Relaxed structures from a DFT study of Ni on Nb's site in Nb2O5 (C2/c)

They can include metastable forms and reference structures, such as a clean host or a free molecule. Learned potentials proposed many of the starting structures, and made any amorphous part.

A periodic cell (Nb47NiO120, charge +2, atomic moments summing to 0.8 μB), relaxed in r2SCAN with forces of up to 0.19 eV/Å left:
168
Lattice="-12.7944 0 -0.0595 -3.5454 7.3394 -10.813 -3.5454 -7.3394 -10.813" pbc="T T T"
O -17.413 -0.308 -20.851
Ni -18.191 1.118 -19.899
O -10.202 -0.36 -19.663
O -12.726 0.315 -19.171
O -15.557 -0.283 -18.695
O -11.744 -2.057 -18.277
O -18.056 0.355 -18.236
Nb -9.925 -1.169 -17.606
O -8.126 -0.432 -17.649
Nb -12.713 1.289 -17.632
O -14.497 2.053 -17.605
Nb -6.375 -1.223 -17.539
Nb -16.237 1.276 -17.536
O -10.955 0.385 -16.952
O -17.347 -2.088 -16.94
O -17.33 2.798 -16.948
O -13.509 -0.247 -16.508
O -7.099 -2.727 -16.41
O -7.087 2.149 -16.417
O -9.926 -2.143 -16.068
O -9.932 2.746 -16.07
O -16.294 0.284 -16.013
O -12.451 -2.759 -15.572
O -12.453 2.109 -15.565
O -6.044 -0.361 -15.526
Nb -13.482 -1.201 -14.966
O -8.888 -4.418 -14.883
Nb -10.677 -3.688 -14.892
Nb -7.099 -3.729 -14.867
O -15.249 -1.981 -14.878
Nb -17.045 -1.271 -14.896
O -8.871 0.463 -14.883
Nb -10.648 1.225 -14.889
Nb -7.084 1.178 -14.875
O -15.261 2.913 -14.907
Nb -17.049 3.619 -14.917
Nb -13.473 3.642 -14.899
O -5.28 -2.824 -14.194
O -11.676 -0.335 -14.238
O -5.274 2.079 -14.203
O -11.69 4.559 -14.226
O -14.192 0.319 -13.777
O -14.251 -4.637 -13.659
O -7.796 -2.156 -13.721
O -7.803 2.725 -13.722
O -14.209 5.183 -13.713
O -17.073 -5.198 -13.369
O -10.665 -2.684 -13.363
O -17.051 -0.298 -13.355
O -10.652 2.201 -13.355
O -17.077 4.609 -13.388
O -13.182 -2.013 -12.929
O -13.172 2.826 -12.853
O -6.802 5.261 -12.858
O -6.808 -4.542 -12.831
O -6.767 0.373 -12.831
Nb -7.857 -6.109 -12.25
Nb -11.392 -6.104 -12.18
O -9.626 -5.332 -12.211
Nb -4.99 -3.63 -12.182
Nb -14.1 -3.474 -12.25
Nb -7.758 -1.172 -12.19
Nb -11.312 -1.12 -12.21
O -9.555 -0.419 -12.154
Nb -14.186 1.274 -12.221
Nb -4.964 1.281 -12.156
O -15.973 1.993 -12.21
Nb -11.386 3.746 -12.165
Nb -7.813 3.711 -12.189
O -9.592 4.449 -12.188
Nb -5.014 6.148 -12.184
Nb -14.217 6.165 -12.186
O -15.967 -3.022 -12.126
O -12.384 0.375 -11.558
O -12.587 -4.616 -11.495
O -5.997 -2.079 -11.516
O -5.993 2.822 -11.514
O -12.416 5.285 -11.504
O -14.896 -0.311 -11.077
O -8.541 -2.697 -11.025
O -8.524 2.174 -11.021
O -14.921 4.643 -11.015
O -8.508 7.073 -11.038
O -15.624 -5.835 -10.667
O -11.459 -2.2 -10.721
O -11.373 2.735 -10.651
O -11.338 -7.042 -10.635
O -5.013 -4.607 -10.627
O -4.97 0.292 -10.619
O -4.977 5.212 -10.62
O -13.988 -2.91 -10.181
O -13.892 2.08 -10.17
O -7.596 -5.227 -10.099
O -7.49 -0.349 -10.13
O -7.497 4.535 -10.148
O -3.51 -6.628 -9.836
Nb -5.975 -6.021 -9.533
O -10.342 -4.413 -9.522
Nb -12.14 -3.721 -9.52
O -3.914 -1.988 -9.46
Nb -14.934 -1.256 -9.518
Nb -5.694 -1.235 -9.455
O -10.302 0.459 -9.499
Nb -12.088 1.182 -9.493
Nb -8.517 1.197 -9.486
O -3.902 2.922 -9.454
Nb -14.902 3.623 -9.502
Nb -5.691 3.637 -9.472
O -10.315 5.376 -9.517
Nb -8.551 6.056 -9.503
Nb -8.618 -3.554 -9.427
Nb -12.144 6.125 -9.442
O -13.115 -0.379 -8.87
O -13.074 -5.331 -8.793
O -6.726 -2.787 -8.82
O -6.713 2.096 -8.81
O -13.104 4.527 -8.815
O -15.504 -4.78 -8.329
O -9.287 -2.099 -8.309
O -2.844 0.284 -8.317
O -9.239 2.736 -8.32
O -2.829 5.196 -8.291
O -5.677 -5.183 -7.955
O -12.107 -2.732 -7.994
O -12.087 2.152 -7.951
O -5.692 -0.272 -7.912
O -5.678 4.617 -7.933
O -8.189 -4.483 -7.461
O -14.609 -2.114 -7.497
O -14.61 2.812 -7.464
O -8.219 0.386 -7.422
Nb -2.793 -3.691 -6.78
Nb -6.39 -3.583 -6.777
O -4.577 -2.947 -6.822
Nb -12.829 -1.189 -6.812
O -11.038 -0.438 -6.798
Nb -6.405 1.287 -6.761
Nb -2.838 1.268 -6.771
O -4.617 2.001 -6.759
Nb -12.789 3.706 -6.792
Nb -9.221 3.733 -6.795
O -11.01 4.443 -6.783
Nb -9.256 -1.11 -6.726
O -13.838 0.353 -6.163
O -7.422 -2.06 -6.116
O -7.43 2.831 -6.113
O -9.947 -2.691 -5.609
O -3.561 -0.296 -5.632
O -9.952 2.212 -5.593
O -12.803 -2.167 -5.277
O -12.808 2.716 -5.257
O -6.411 0.305 -5.223
O -2.524 -2.84 -4.767
O -8.933 -0.331 -4.739
O -2.538 2.079 -4.719
O -5.342 -1.992 -4.094
Nb -3.539 -1.294 -4.111
Nb -7.114 -1.25 -4.074
O -11.735 0.46 -4.108
Nb -13.521 1.175 -4.106
Nb -9.965 1.22 -4.065
O -1.774 -0.37 -3.428
O -8.163 2.132 -3.403
O -4.311 0.277 -2.968
O -7.13 -0.269 -2.524
O -9.65 0.368 -2.034
O -12.47 -0.478 -1.448
O -2.46 0.39 -0.724

A periodic cell (Nb47NiO120, charge +5), relaxed in r2SCAN with forces of up to 0.28 eV/Å left:
168
Lattice="-12.7944 0 -0.0595 -3.5454 7.3394 -10.813 -3.5454 -7.3394 -10.813" pbc="T T T"
O -17.323 -0.39 -20.92
O -10.183 -0.339 -19.678
O -12.718 0.302 -19.168
O -15.551 -0.277 -18.727
O -18.056 0.414 -18.414
O -11.717 -2.06 -18.286
O -8.118 -0.425 -17.665
Nb -9.909 -1.175 -17.593
Nb -6.334 -1.145 -17.64
Nb -16.266 1.283 -17.578
Nb -12.731 1.267 -17.627
O -14.514 2.037 -17.594
O -17.361 -2.068 -16.987
O -10.951 0.377 -16.948
O -17.376 2.806 -16.949
O -7.097 -2.677 -16.472
O -13.491 -0.249 -16.484
O -7.084 2.117 -16.54
O -9.914 -2.149 -16.064
O -16.31 0.277 -16.063
O -9.919 2.753 -16.072
O -12.441 -2.762 -15.571
O -6.037 -0.324 -15.581
O -12.43 2.109 -15.571
O -8.886 -4.407 -14.903
Nb -10.672 -3.698 -14.883
Nb -7.108 -3.658 -14.943
O -15.263 -1.995 -14.916
Nb -17.051 -1.259 -14.929
Nb -13.5 -1.226 -14.95
O -8.851 0.473 -14.914
Nb -10.641 1.209 -14.897
Nb -7.074 1.197 -14.925
O -15.225 2.877 -14.877
Nb -16.954 3.624 -14.872
Nb -13.434 3.648 -14.903
O -5.312 -2.793 -14.231
O -11.675 -0.347 -14.221
O -5.273 2.124 -14.24
O -11.678 4.554 -14.244
O -14.188 0.288 -13.764
O -7.78 2.748 -13.777
O -14.243 -4.617 -13.665
O -7.817 -2.137 -13.74
O -14.227 5.16 -13.716
O -17.057 -5.141 -13.38
O -10.638 -2.675 -13.374
O -17.057 -0.268 -13.4
O -10.637 2.188 -13.369
O -17.034 4.66 -13.372
O -13.193 -2.078 -12.904
O -6.771 0.384 -12.885
O -13.147 2.809 -12.858
O -6.822 -4.502 -12.827
O -6.794 5.3 -12.846
Nb -11.311 -6.334 -12.288
Nb -7.889 -5.996 -12.151
O -9.662 -5.287 -12.171
Nb -5.055 -3.611 -12.205
Nb -14.274 -3.463 -12.234
O -16.045 -2.859 -12.229
Nb -11.329 -1.116 -12.249
Nb -7.779 -1.147 -12.214
O -9.584 -0.404 -12.157
Nb -14.191 1.275 -12.225
Nb -4.964 1.281 -12.18
O -15.974 2.005 -12.232
Nb -11.361 3.718 -12.158
Nb -7.787 3.714 -12.223
O -9.571 4.434 -12.203
Nb -14.221 6.139 -12.184
Nb -4.971 6.19 -12.163
O -6.036 -2.062 -11.523
O -12.392 0.352 -11.543
O -5.99 2.827 -11.534
O -12.389 5.253 -11.513
O -12.811 -4.882 -11.327
O -14.148 -5.401 -11.082
O -14.912 -0.286 -11.066
O -8.558 -2.672 -11.022
O -8.517 2.191 -11.041
O -14.904 4.628 -11.03
O -8.511 7.113 -11.031
O -11.448 -2.261 -10.765
O -4.958 -4.596 -10.666
O -11.326 -7.101 -10.638
O -4.972 0.297 -10.644
O -11.349 2.711 -10.643
O -4.967 5.222 -10.62
O -13.96 -2.86 -10.186
O -13.882 2.071 -10.175
O -7.469 4.548 -10.169
O -7.535 -5.198 -10.117
O -7.488 -0.323 -10.148
Nb -5.89 -6.035 -9.539
O -10.336 -4.401 -9.506
Nb -12.091 -3.605 -9.476
O -3.929 -1.983 -9.491
Nb -14.959 -1.238 -9.514
Nb -5.701 -1.215 -9.463
O -10.298 0.448 -9.484
Nb -12.08 1.171 -9.486
Nb -8.521 1.216 -9.505
O -3.895 2.909 -9.472
Nb -14.903 3.597 -9.515
Nb -5.682 3.642 -9.482
O -10.239 5.324 -9.511
Nb -8.49 6.064 -9.506
Ni -14.405 -6.207 -9.377
Nb -8.604 -3.546 -9.435
Nb -12.039 6.043 -9.424
O -3.576 -6.223 -9.261
O -13.037 -5.235 -8.754
O -2.997 -5.097 -8.818
O -6.735 -2.766 -8.824
O -13.112 -0.394 -8.832
O -6.716 2.109 -8.813
O -13.09 4.511 -8.829
O -9.286 -2.099 -8.299
O -2.836 0.272 -8.288
O -9.235 2.732 -8.316
O -2.818 5.218 -8.346
O -5.715 -5.166 -7.959
O -12.089 2.156 -7.953
O -12.042 -2.703 -7.919
O -5.68 -0.253 -7.916
O -5.67 4.626 -7.946
O -14.621 -2.179 -7.523
O -14.61 2.826 -7.482
O -8.185 -4.488 -7.448
O -8.21 0.384 -7.425
O -4.553 -2.987 -6.894
Nb -6.411 -3.62 -6.797
Nb -12.825 -1.146 -6.801
O -11.053 -0.406 -6.755
Nb -6.402 1.295 -6.769
Nb -2.842 1.299 -6.765
O -4.618 2.02 -6.764
Nb -12.78 3.724 -6.807
Nb -9.215 3.74 -6.797
O -11.004 4.46 -6.808
Nb -9.269 -1.088 -6.735
Nb -2.798 -3.477 -6.402
O -7.42 -2.06 -6.125
O -13.845 0.364 -6.15
O -7.432 2.827 -6.108
O -9.939 -2.677 -5.606
O -3.551 -0.266 -5.598
O -9.941 2.227 -5.584
O -12.866 -2.182 -5.281
O -12.795 2.737 -5.265
O -6.391 0.306 -5.222
O -2.59 -2.774 -4.679
O -8.904 -0.318 -4.746
O -2.534 2.116 -4.734
Nb -7.094 -1.309 -4.179
O -5.319 -1.997 -4.131
O -11.735 0.476 -4.085
Nb -13.508 1.228 -4.109
Nb -9.964 1.234 -4.055
Nb -3.607 -1.072 -3.969
O -1.761 -0.324 -3.392
O -8.151 2.119 -3.336
O -4.366 0.381 -2.927
O -7.011 -0.382 -2.522
O -9.586 0.295 -2.095
O -12.438 -0.401 -1.316
O -2.465 0.414 -0.718

A periodic cell (Nb47NiO120, charge +4, atomic moments summing to 0.8 μB), relaxed in r2SCAN:
168
Lattice="-12.7944 0 -0.0595 -3.5454 7.3394 -10.813 -3.5454 -7.3394 -10.813" pbc="T T T"
O -17.33 -0.418 -20.938
O -10.19 -0.344 -19.672
O -12.727 0.308 -19.179
O -15.563 -0.275 -18.737
O -18.065 0.42 -18.436
O -11.729 -2.047 -18.292
O -8.112 -0.425 -17.673
Nb -9.904 -1.168 -17.598
Nb -6.327 -1.14 -17.642
Nb -16.271 1.291 -17.578
Nb -12.727 1.267 -17.635
O -14.516 2.031 -17.587
O -17.359 -2.061 -16.992
O -10.948 0.387 -16.963
O -17.375 2.818 -16.96
O -7.097 -2.681 -16.475
O -13.484 -0.259 -16.496
O -7.072 2.126 -16.541
O -9.923 -2.134 -16.064
O -16.326 0.279 -16.069
O -9.922 2.763 -16.075
O -12.449 -2.766 -15.573
O -6.049 -0.328 -15.575
O -12.43 2.105 -15.575
Nb -13.5 -1.227 -14.959
O -8.891 -4.394 -14.905
Nb -10.677 -3.691 -14.886
Nb -7.109 -3.655 -14.946
O -15.269 -1.986 -14.918
Nb -17.06 -1.258 -14.926
O -8.851 0.481 -14.925
Nb -10.647 1.209 -14.904
Nb -7.075 1.201 -14.925
O -15.217 2.881 -14.879
Nb -16.948 3.628 -14.858
Nb -13.425 3.652 -14.909
O -11.661 4.541 -14.253
O -5.318 -2.796 -14.231
O -11.672 -0.352 -14.228
O -5.266 2.123 -14.241
O -14.185 0.294 -13.772
O -7.776 2.763 -13.783
O -14.251 -4.605 -13.675
O -7.82 -2.123 -13.745
O -14.215 5.167 -13.721
O -17.07 -5.144 -13.368
O -10.644 -2.674 -13.374
O -17.064 -0.27 -13.397
O -10.633 2.177 -13.372
O -17.03 4.655 -13.356
O -13.198 -2.072 -12.909
O -6.779 0.399 -12.883
O -13.142 2.807 -12.861
O -6.842 -4.497 -12.814
O -6.796 5.318 -12.832
Nb -11.331 -6.35 -12.295
Nb -11.326 -1.106 -12.258
Nb -7.929 -5.982 -12.158
O -9.684 -5.271 -12.204
Nb -5.066 -3.615 -12.194
Nb -14.272 -3.46 -12.24
O -16.052 -2.878 -12.214
Nb -7.772 -1.143 -12.216
O -9.582 -0.402 -12.153
Nb -14.184 1.275 -12.23
Nb -4.966 1.288 -12.177
O -15.973 1.998 -12.232
Nb -11.362 3.714 -12.158
Nb -7.784 3.719 -12.226
O -9.568 4.427 -12.201
Nb -14.229 6.137 -12.18
Nb -4.984 6.201 -12.143
O -6.037 -2.054 -11.526
O -12.388 0.357 -11.545
O -5.987 2.838 -11.536
O -12.38 5.248 -11.53
O -12.798 -4.856 -11.337
O -14.131 -5.393 -11.081
O -14.909 -0.29 -11.072
O -8.511 2.183 -11.051
O -8.566 -2.666 -11.028
O -14.9 4.618 -11.037
O -8.493 7.115 -11.038
O -11.45 -2.257 -10.773
O -11.303 -7.09 -10.645
O -4.99 -4.584 -10.645
O -4.981 0.307 -10.64
O -11.348 2.716 -10.637
O -4.972 5.234 -10.603
O -13.971 -2.86 -10.181
O -13.885 2.072 -10.174
O -7.478 4.542 -10.158
O -7.598 -5.191 -10.115
O -7.495 -0.327 -10.137
Nb -5.978 -6.017 -9.552
O -10.339 -4.394 -9.506
Nb -12.09 -3.593 -9.482
O -3.93 -1.975 -9.492
Nb -14.959 -1.234 -9.518
Nb -5.708 -1.209 -9.461
O -10.298 0.458 -9.475
Nb -12.078 1.174 -9.482
Nb -8.517 1.222 -9.508
O -3.899 2.915 -9.476
Nb -14.904 3.596 -9.515
Nb -5.69 3.643 -9.474
O -10.253 5.329 -9.523
Nb -8.506 6.059 -9.511
Ni -14.361 -6.215 -9.399
Nb -8.633 -3.494 -9.415
Nb -12.064 6.055 -9.439
O -3.559 -6.204 -9.347
O -3.033 -5.119 -8.873
O -13.022 -5.229 -8.758
O -6.733 -2.77 -8.833
O -13.112 -0.391 -8.831
O -6.715 2.102 -8.813
O -13.085 4.504 -8.826
O -9.301 -2.057 -8.303
O -2.839 0.285 -8.29
O -9.23 2.745 -8.323
O -2.824 5.218 -8.345
O -5.693 -5.18 -7.957
O -12.046 -2.697 -7.919
O -5.689 -0.259 -7.908
O -12.091 2.153 -7.945
O -5.679 4.615 -7.935
O -8.196 -4.478 -7.457
O -14.627 -2.164 -7.511
O -14.616 2.833 -7.48
O -8.216 0.397 -7.416
O -4.554 -2.975 -6.882
Nb -6.408 -3.631 -6.812
Nb -12.83 -1.145 -6.799
Nb -6.407 1.298 -6.763
Nb -2.838 1.304 -6.765
O -4.619 2.011 -6.76
Nb -12.778 3.733 -6.813
Nb -9.206 3.749 -6.805
O -11.004 4.458 -6.806
Nb -9.268 -1.062 -6.708
O -11.056 -0.399 -6.748
Nb -2.798 -3.452 -6.368
O -7.407 -2.057 -6.132
O -13.843 0.373 -6.148
O -7.429 2.838 -6.115
O -9.933 -2.688 -5.62
O -3.543 -0.281 -5.607
O -9.944 2.22 -5.598
O -12.874 -2.174 -5.276
O -12.806 2.746 -5.264
O -6.403 0.308 -5.218
O -8.918 -0.324 -4.747
O -2.544 2.113 -4.727
O -2.589 -2.768 -4.646
Nb -7.067 -1.333 -4.187
O -5.301 -2.003 -4.103
O -11.737 0.483 -4.079
Nb -13.498 1.244 -4.109
Nb -9.956 1.24 -4.065
Nb -3.589 -1.039 -3.956
O -1.759 -0.318 -3.39
O -8.159 2.125 -3.355
O -4.383 0.405 -2.945
O -7.018 -0.382 -2.537
O -9.596 0.307 -2.093
O -12.44 -0.402 -1.314
O -2.45 0.43 -0.705

A periodic cell (Nb47NiO120, charge +5), relaxed in r2SCAN with forces of up to 0.24 eV/Å left:
168
Lattice="-12.7944 0 -0.0595 -3.5454 7.3394 -10.813 -3.5454 -7.3394 -10.813" pbc="T T T"
O -17.459 -0.258 -20.957
O -7.27 0.354 -20.268
Ni -18.396 1.027 -20.023
O -10.225 -0.414 -19.615
O -12.741 0.308 -19.168
O -15.66 -0.249 -18.757
O -11.768 -2.083 -18.273
O -18.234 0.44 -18.296
Nb -16.299 1.369 -17.708
O -14.543 2.067 -17.673
Nb -9.97 -1.206 -17.567
Nb -6.432 -1.223 -17.574
O -8.195 -0.459 -17.604
Nb -12.742 1.276 -17.632
O -17.373 -2.056 -16.982
O -17.39 2.846 -16.997
O -10.987 0.359 -16.935
O -13.531 -0.227 -16.518
O -7.089 2.153 -16.526
O -7.11 -2.724 -16.402
O -16.325 0.368 -16.137
O -9.913 2.732 -16.08
O -9.921 -2.171 -16.024
O -12.452 -2.763 -15.578
O -6.062 -0.332 -15.583
O -12.436 2.119 -15.579
Nb -13.467 -1.186 -14.975
Nb -16.984 -1.112 -15.036
O -8.903 -4.454 -14.892
Nb -10.697 -3.688 -14.888
Nb -7.153 -3.745 -14.88
O -15.245 -1.941 -14.937
O -8.851 0.487 -14.892
Nb -10.632 1.224 -14.888
Nb -7.077 1.224 -14.935
O -15.222 2.888 -14.887
Nb -16.956 3.627 -14.9
Nb -13.432 3.663 -14.899
O -5.277 2.124 -14.261
O -5.198 -2.78 -14.217
O -11.66 -0.335 -14.235
O -11.681 4.578 -14.22
O -14.175 0.319 -13.791
O -7.785 2.756 -13.762
O -14.23 -4.655 -13.651
O -7.741 -2.187 -13.707
O -14.216 5.171 -13.716
O -10.658 -2.7 -13.353
O -17.031 -0.24 -13.438
O -10.635 2.212 -13.358
O -17.025 4.632 -13.383
O -17.016 -5.203 -13.331
O -13.161 -2.022 -12.95
O -6.744 0.366 -12.879
O -13.141 2.826 -12.855
O -6.715 -4.508 -12.812
O -6.776 5.296 -12.823
Nb -4.925 -3.482 -12.451
Nb -14.054 -3.485 -12.256
Nb -11.347 -6.105 -12.206
O -15.94 -2.967 -12.162
Nb -7.744 -1.16 -12.189
Nb -11.294 -1.129 -12.197
O -9.529 -0.427 -12.175
Nb -14.184 1.284 -12.238
Nb -4.963 1.287 -12.177
O -15.967 2.009 -12.242
Nb -11.361 3.743 -12.168
Nb -7.793 3.717 -12.21
O -9.574 4.461 -12.178
Nb -14.229 6.17 -12.186
Nb -4.955 6.16 -12.164
O -9.568 -5.307 -12.12
Nb -7.779 -5.985 -12.042
O -12.372 0.365 -11.558
O -12.545 -4.615 -11.512
O -5.935 -2.125 -11.508
O -5.992 2.825 -11.535
O -12.415 5.282 -11.502
O -5.909 -6.911 -11.447
O -14.888 -0.274 -11.092
O -8.488 -2.719 -11.039
O -8.506 2.178 -11.043
O -14.929 4.656 -11.014
O -8.459 7.103 -10.987
O -11.422 -2.219 -10.718
O -4.959 0.287 -10.66
O -11.348 2.735 -10.651
O -11.372 -7.04 -10.65
O -4.966 5.186 -10.621
O -4.515 -4.626 -10.448
O -13.927 -2.85 -10.209
O -7.46 -0.358 -10.169
O -13.873 2.089 -10.185
O -7.311 -5.192 -10.139
O -15.996 -4.395 -10.057
O -7.492 4.531 -10.146
O -10.298 -4.417 -9.523
Nb -12.105 -3.744 -9.528
Nb -8.488 -3.698 -9.51
O -3.881 -1.942 -9.479
Nb -14.901 -1.229 -9.538
Nb -5.669 -1.235 -9.461
O -10.29 0.448 -9.51
Nb -12.064 1.195 -9.501
Nb -8.505 1.19 -9.511
O -3.907 2.889 -9.476
Nb -14.92 3.602 -9.514
Nb -5.685 3.634 -9.469
O -10.328 5.382 -9.504
Nb -8.534 6.039 -9.485
Nb -12.13 6.101 -9.482
Nb -5.543 -6.337 -9.411
O -13.232 -5.306 -8.861
O -6.69 -2.789 -8.829
O -13.096 -0.368 -8.85
O -6.715 2.088 -8.823
O -13.134 4.555 -8.837
O -3.002 -4.774 -8.695
O -9.21 -2.183 -8.34
O -2.815 0.289 -8.305
O -9.243 2.709 -8.335
O -2.861 5.143 -8.287
O -5.65 -5.223 -7.958
O -12.115 -2.751 -8.006
O -12.083 2.181 -7.967
O -5.659 -0.252 -7.93
O -5.695 4.592 -7.918
O -8.154 -4.525 -7.474
O -14.622 -2.125 -7.527
O -8.186 0.354 -7.458
O -14.598 2.812 -7.474
O -4.567 -2.94 -6.898
Nb -6.393 -3.651 -6.819
Nb -12.77 -1.165 -6.828
Nb -9.195 -1.186 -6.809
O -10.999 -0.472 -6.804
Nb -6.389 1.292 -6.78
Nb -2.82 1.264 -6.763
O -4.601 2.002 -6.758
Nb -12.804 3.717 -6.792
Nb -9.248 3.694 -6.801
O -11.022 4.445 -6.807
Nb -2.805 -3.431 -6.447
O -7.399 -2.097 -6.124
O -13.818 0.345 -6.147
O -7.439 2.813 -6.12
O -9.932 -2.698 -5.621
O -3.556 -0.259 -5.581
O -9.959 2.206 -5.59
O -12.824 -2.195 -5.31
O -6.384 0.288 -5.245
O -12.797 2.738 -5.248
O -8.9 -0.33 -4.753
O -2.577 -2.753 -4.702
O -2.51 2.101 -4.692
O -5.322 -1.969 -4.058
Nb -7.1 -1.234 -4.098
O -11.723 0.443 -4.112
Nb -13.492 1.191 -4.097
Nb -9.951 1.188 -4.072
Nb -3.617 -1.07 -3.948
O -1.733 -0.346 -3.382
O -8.157 2.116 -3.388
O -4.262 0.381 -2.841
O -7.074 -0.24 -2.541
O -9.612 0.344 -2.048
O -12.445 -0.406 -1.418

A periodic cell (Nb47NiO120, charge +5), relaxed in r2SCAN with forces of up to 0.20 eV/Å left:
168
Lattice="-12.7944 0 -0.0595 -3.5454 7.3394 -10.813 -3.5454 -7.3394 -10.813" pbc="T T T"
O -7.412 0.355 -20.057
O -10.226 -0.421 -19.586
O -12.764 0.261 -19.19
O -15.653 -0.283 -18.795
O -11.747 -2.106 -18.254
O -18.249 0.445 -18.317
Nb -16.338 1.266 -17.661
Nb -12.778 1.255 -17.663
O -14.58 1.996 -17.741
Nb -6.427 -1.206 -17.597
Nb -9.965 -1.247 -17.516
O -8.202 -0.472 -17.537
O -17.381 2.787 -17.054
O -17.378 -2.048 -17.011
O -10.993 0.33 -16.947
O -13.532 -0.281 -16.53
O -7.117 -2.739 -16.43
O -7.132 2.201 -16.367
O -16.263 0.349 -16.088
O -9.935 2.709 -16.103
O -9.922 -2.192 -15.969
O -12.465 -2.8 -15.565
O -6.044 -0.347 -15.579
O -12.477 2.054 -15.62
O -15.277 -1.989 -14.955
Nb -13.512 -1.234 -14.988
Nb -17.015 -1.14 -15.019
Nb -10.625 1.229 -14.951
O -15.27 2.869 -14.968
Nb -13.475 3.587 -14.981
O -8.928 -4.49 -14.905
Nb -7.178 -3.78 -14.935
Nb -10.723 -3.725 -14.87
O -8.881 0.444 -14.872
Nb -7.092 1.182 -14.875
Nb -17.034 3.614 -14.931
O -5.218 -2.813 -14.281
O -11.663 -0.374 -14.258
O -11.736 4.552 -14.254
O -5.28 2.082 -14.223
O -14.315 5.176 -13.898
O -14.177 0.292 -13.803
O -14.236 -4.689 -13.672
O -7.722 -2.225 -13.718
O -7.808 2.708 -13.699
O -17.017 -5.212 -13.4
O -17.039 -0.286 -13.423
O -10.69 2.195 -13.398
O -17.007 4.61 -13.395
O -10.676 -2.746 -13.324
O -6.719 -4.555 -12.864
O -13.186 -2.066 -12.938
O -13.211 2.846 -12.891
O -6.746 0.316 -12.841
O -6.756 5.257 -12.821
Nb -4.933 -3.506 -12.532
Nb -11.288 -1.036 -12.352
Nb -14.216 6.07 -12.362
Nb -14.105 -3.532 -12.269
Nb -14.207 1.274 -12.255
O -15.983 1.99 -12.252
Nb -11.354 -6.149 -12.227
Nb -7.769 -6.066 -12.154
O -9.579 -5.392 -12.17
O -15.973 -2.933 -12.226
Nb -7.743 -1.226 -12.184
O -9.528 -0.422 -12.218
Nb -4.981 1.279 -12.169
Nb -11.401 3.727 -12.222
Nb -7.814 3.712 -12.184
O -9.609 4.438 -12.188
Nb -4.937 6.129 -12.172
O -12.368 0.379 -11.608
O -12.496 -4.602 -11.543
O -5.945 -2.203 -11.51
O -5.993 2.801 -11.513
O -12.453 5.322 -11.495
O -8.522 -2.752 -11.058
O -14.892 -0.304 -11.102
O -8.511 2.173 -11.022
O -14.892 4.726 -11.009
O -8.419 7.067 -10.979
O -11.356 -7.125 -10.666
O -15.693 -5.092 -10.677
O -4.185 -4.879 -10.676
O -11.371 -2.084 -10.715
O -4.952 0.249 -10.658
O -11.394 2.742 -10.696
O -4.972 5.182 -10.621
O -7.287 -5.18 -10.188
O -13.96 -2.917 -10.226
O -7.47 -0.396 -10.181
O -13.893 2.087 -10.215
O -7.473 4.513 -10.134
O -13.682 -6.691 -9.923
Nb -11.982 -3.544 -9.73
O -10.291 -4.465 -9.577
Nb -14.93 -1.266 -9.556
Nb -8.492 -3.723 -9.511
O -3.899 -2.025 -9.5
Nb -5.671 -1.249 -9.469
O -10.299 0.465 -9.537
Nb -12.089 1.18 -9.518
Nb -8.506 1.162 -9.507
O -3.887 2.897 -9.506
Nb -14.904 3.619 -9.534
Nb -5.675 3.612 -9.451
Nb -11.955 6.007 -9.484
Nb -8.469 6.032 -9.467
Nb -5.668 -6.315 -9.431
O -10.255 5.248 -9.436
Ni -15.186 -6.011 -9.088
O -13.337 -5.557 -9.133
O -13.104 -0.396 -8.909
O -13.116 4.574 -8.876
O -6.713 -2.8 -8.831
O -6.705 2.069 -8.824
O -9.224 -2.196 -8.375
O -2.837 0.26 -8.336
O -9.233 2.692 -8.334
O -2.863 5.15 -8.304
O -3.076 -4.619 -8.173
O -12.184 -2.851 -8.055
O -5.662 -5.136 -8.023
O -12.098 2.172 -7.995
O -5.662 -0.279 -7.938
O -5.683 4.585 -7.906
O -8.191 -4.559 -7.494
O -14.629 -2.093 -7.521
O -8.195 0.337 -7.472
O -14.606 2.804 -7.515
Nb -12.819 -1.231 -6.862
O -11.03 -0.518 -6.886
Nb -6.41 -3.619 -6.83
Nb -9.238 -1.197 -6.833
Nb -2.83 1.247 -6.795
Nb -6.408 1.264 -6.778
O -4.61 1.972 -6.779
Nb -12.815 3.713 -6.811
Nb -9.247 3.675 -6.806
O -11.028 4.425 -6.819
Nb -2.875 -3.547 -6.673
O -4.65 -2.842 -6.747
O -13.815 0.327 -6.182
O -7.434 -2.108 -6.133
O -7.443 2.792 -6.111
O -9.94 -2.763 -5.695
O -3.54 -0.286 -5.596
O -9.971 2.176 -5.612
O -12.806 -2.215 -5.328
O -6.403 0.257 -5.252
O -12.812 2.719 -5.285
O -8.933 -0.367 -4.783
O -2.518 -2.817 -4.719
O -2.526 2.075 -4.74
Nb -13.507 1.14 -4.155
O -5.334 -1.994 -4.056
Nb -7.114 -1.28 -4.116
O -11.736 0.413 -4.132
Nb -9.956 1.153 -4.103
Nb -3.553 -1.245 -4.048
O -1.729 -0.375 -3.398
O -8.168 2.058 -3.392
O -4.234 0.275 -2.87
O -7.112 -0.296 -2.552
O -9.638 0.303 -2.053
O -12.41 -0.433 -1.353
O -2.345 0.423 -0.66
